Calculated properties

- Ba2Sr2Cd4Si3Ge (I4mm), on the lattice of Ba2Sr2Mg4Si3Ge: r²SCAN+SOC calculated band-gap energy 0.00 eV
- InYAgNaI6 (R3), +2% biaxial strain in the (0001) plane, other dimensions held: HSE06 calculated band-gap energy 3.32 eV
- B1 CdO, -2.25% biaxial strain in the (110) plane, other dimensions held: HSE06 calculated band-gap energy 0.97 eV; vs expt.: unstrained CdO (Fm-3m): optical gap = 2.3 eV (direct)
- BiTaO4 (I41/amd), on the lattice of BiVO4: DD-PBE0 calculated band-gap energy 4.05 eV; vs expt.: unstrained BiTaO4 (P-1): band gap = 3.06 eV (powder, UV-vis diffuse reflectance)
- CuIr2Pt (P4/mmm): HSE06 calculated band-gap energy 0.00 eV
- AlGaBeSe4 (I-4): B3LYP+SOC calculated band-gap energy 2.77 eV
- La2Zn4AlGa3 (C222): HSE06 calculated band-gap energy 0.00 eV
- zincblende BeS, +1% biaxial strain in the (110) plane: GW (G0W0@PBEsol) calculated band-gap energy 4.36 eV; vs expt.: unstrained BeS (F-43m): band gap = 5.5 eV
- Sn4NiPd (R-3m), on the lattice of CoNiSn4: BEEF-vdW calculated band-gap energy 0.00 eV
- CaC2N2Se2 (C2/c): HSE06 calculated band-gap energy 4.04 eV
- CdPd3 (R-3m): PBEsol+DMFT calculated band-gap energy 0.00 eV
- white P (P-1), at 1 GPa: HSE06+D3(BJ) calculated band-gap energy 2.86 eV; vs expt.: P (fibrous red phosphorus, P-1) at ambient pressure: band gap = 1.9 eV
- stannite HgCu2GeS4: HSE06 calculated band-gap energy 1.19 eV; vs expt.: HgCu2GeS4 (high-temperature orthorhombic, Pmn21): band gap = 1.6 eV
- Ti2CS (R3m), on the lattice of Hf2CS: r²SCAN calculated band-gap energy 0.00 eV; vs expt.: unstrained Ti2CS (MAX phase, P63/mmc): band gap = 0 eV (a metal, no gap)
- CdHgZn2Te4 (P-42m): r²SCAN calculated band-gap energy 0.85 eV
- PbSe2 (I4/mcm), +1.5% uniaxial strain along [100]: sX-LDA calculated band-gap energy 0.00 eV